First-principles data

Compound  Space group  System  experiment  Method  Calculated band-gap energy [eV]
WC-type NNb  -  -  NNb (Fm-3m): band gap 0 eV (a metal, no gap)  RPBE  0.00
wurtzite SZn  -  (11-20)-oriented surface, 5.8-Å-thick slab  bulk SZn (2H, P63mc): band gap 3.91 eV (2 K, gap at Gamma)  PBE+D3(BJ)  2.76
C₄MoTaV₂  C2/m, No. 12  (0 1 0)-oriented surface, 6.0-Å-thick slab  -  r²SCAN  0.00
ScAlN2  C2/m  (010) surface, 4.5 Å film  -  revPBE  0.38